Simulation summary

SiZrO4 (space group Cmmm) was studied in revTPSS, where its computed E_g^dir equals 1.546 eV. Within PW91, AlN (space group F-43m, no. 216) (at 3 GPa) is found to have a computed E_g^dir of 4.173 eV. Experimentally, AlN (F-43m) has a smallest direct gap of 5.93 eV (film, spectroscopic ellipsometry).